At the DFT-LDA level, BiLiOS in P4/nmm shows a stiffness matrix element C13 of 48.68 GPa, a stiffness matrix element C33 of 95.53 GPa, a stiffness matrix element C44 of 40.11 GPa and a Poisson's ratio (Voigt–Reuss–Hill average) of 0.269.
At the r2SCAN+rVV10 level, ilmenite-type LiO₃Ta shows a theoretical Eg of 4.93 eV. Experimentally, LiO3Ta (R3c) has a band gap of 4.7 eV.
According to DFT (r2SCAN), As₃CsHgO₆ in R3 ((0001) biaxial strain, ε = +1%) has a perpendicular strain ε⊥ along the (0001) normal of -0.345 %.
According to DFT (PBEsol), Al₃In₂N₆Sc in P31m has a lattice parameter a of 5.685 Å, a length of lattice vector c of 5.435 Å, a D_calc of 4.798 g cm⁻³ and a mean distance to the closest neighbouring atom of 1.948 Å.
At the HSE06@PBE level, Cl₈InTa in P2 ((010) biaxial strain, ε = +1.5%) shows a theoretical minimum direct energy gap of 4.199 eV.
At the DFT (PBE) level, AuCu2 in I4/mmm (-1% uniaxial strain along [110]) shows an average volume per atom of 14.0 Å³ per atom.
At the WC level, AgCs₂F₆Y in Fm-3m ((110) biaxial strain, ε = +1.5%) shows an average volume per atom of 19.5 Å³ per atom.
At the DFT (PBE) level, Li₂S₇SrTa₂ in I4/mmm (at 8 GPa) shows a relative volume change of -13.33 %.
According to optB88-vdW, AlCu₂Ni in P2/m ((010) biaxial strain, ε = +3.6%) has a D(E) averaged from about 0.2 eV below to about 0.2 eV above EF of 0.429 states/eV per atom, an average band velocity magnitude at EF of 5.552 10⁵ m/s, an energy relative to the unstrained structure of 19.40 meV/atom and a ⟨σ∥⟩ (tension positive) of 6.977 GPa.
At the MACE-MPA-0 (machine-learned potential) level, As₄Co₃Ni₃P₂ in Cm (remark: without LO-TO splitting) shows a highest Γ-point phonon frequency of 364 cm^-1.
At the SCAN level, AlCSiTa in R3m (at the lattice parameters of HfTaCSi) shows a D(E) averaged from about 0.2 eV below to about 0.2 eV above EF of 0.316 states/eV per atom and an average band velocity magnitude at EF of 5.961 10⁵ m/s.
At the DFT (r2SCAN) level, N₃Nb₂Ti in Immm shows a D(E) averaged from about 0.2 eV below to about 0.2 eV above EF of 0.417 states/eV per atom.
According to rigid-ion Morse (force field), ordered Ge₀.₂₅Si₀.₇₅O₂ in C2 (-1.5% [010] uniaxial strain) has an energy relative to the unstrained structure of 0.411 meV/atom and a uniaxial normal stress (compression negative) of -0.619 GPa.
At the DFT (PBEsol) level, Cd3In2GeO8 in Cm (remark: doubtful: the gap is so narrow that the bands may be inverted) shows a hole eff. mass (directional harmonic avg.) of 4.073 m₀.
According to DFT (r2SCAN), IrO2 in Pa-3 has a D(E) averaged from about 0.4 eV below to about 0.4 eV above EF of 0.615 states/eV per atom, a shear modulus (VRH average) of 156.9 GPa, a polycrystalline Young's modulus (Hill) of 405.7 GPa, a stiffness matrix element C11 of 504.7 GPa, a stiffness matrix element C12 of 237.6 GPa and a stiffness matrix element C44 of 174.7 GPa.
According to DFT (PBE), RuCo5Ni in Cm has a lattice parameter a of 8.384 Å, a b of 2.529 Å, a length of lattice vector c of 7.543 Å, a D_calc of 9.482 g cm⁻³, a mean distance to the closest neighbouring atom of 2.488 Å and a lattice angle β of the conventional cell of 95.56 °.
According to DFT (PBE), an atomically thin sheet of Hf₂S₃Se₃Sn has an electron band mass of 0.38 m₀.
At the DFT (r2SCAN) level, Cr₄MnO₈Zn in I-4m2 shows a max. atomic spin moment ms of 4.440 Bohr magnetons.
At the DFT (PBEsol) level, MnN₂Si in Cm shows a lattice parameter a of 4.926 Å, a b of 2.830 Å, a length of lattice vector c of 5.427 Å, a D_calc of 4.875 g cm⁻³, a mean distance to the closest neighbouring atom of 1.774 Å and a lattice angle β of the conventional cell of 90.14 °. In experiments on MnN2Si (β-NaFeO2 type, Pna21), the density is 4.22 g/cm³ (directly measured, not X-ray).
According to DFT (PBE), Ag4V2O7 in P-3m1 has a theoretical minimum direct energy gap of 0.631 eV.
At the DFT (r2SCAN) level, C₄NbTa₄V₃ in Pm shows an average volume per atom of 12.8 Å³ per atom.
At the DFT (r2SCAN) level, NaAgO in I4/mmm shows a hole eff. mass (directional harmonic avg.) of 3.007 m₀.
According to CHGNet 0.3.0 (machine-learned potential), MnO₆SnTi₂ in R3 ((0001) biaxial strain, ε = -1%) has an energy relative to the unstrained structure of 1.653 meV/atom and a ⟨σ∥⟩ (tension positive) of -2.199 GPa.
At the PBE+U level, Pb2FeTaO6 in P4/mmm (+5.4% shear strain between [110] and [001]) (remark: not the ground state) shows a magnetic moment of 0.50 μB per atom.
According to r2SCAN+rVV10, CdS₃Se₂Zn₄ in R3m has a formation enthalpy of -0.89 eV/atom.
According to DFT (r2SCAN), CN₂Ta₂W in Pm has a formation enthalpy of -0.77 eV/atom.
At the DFT (PBEsol) level, In₂N₇Sc₄Y in Cm (+3.6% [010] uniaxial strain) shows a hole eff. mass (directional harmonic avg.) of 0.446 m₀, an energy relative to the unstrained structure of 14.81 meV/atom and a uniaxial normal stress (compression negative) of 10.78 GPa.
According to GW (G0W0 from PBEsol), rutile GeO2 in P42/mnm (+2.25% shear strain between [100] and [001]) has a theoretical Eg of 3.68 eV. Experimentally, unstrained GeO2 (rutile, P42/mnm) has a band gap of 4.6 eV (single crystal, spectroscopic ellipsometry).
At the DFT (PBE) level, FeMnO₆Sr₂ in P4/mmm shows a formation enthalpy of -2.12 eV/atom.
At the HSE03 level, FeLaO₆Sb₂ in R3 shows a max. atomic spin moment ms of 4.176 Bohr magnetons.
At the rev-vdW-DF2 level, CdGe₂NiO₄ in Cm shows a mean bond length between the Ni site and its 4 nearest neighbours of 2.119 Å.
According to DFT-LDA, GeSi₃Sn₂ in Imm2 (ε_biax = +2% in the (001) plane, all other strains zero) has a theoretical Eg of 0.00 eV.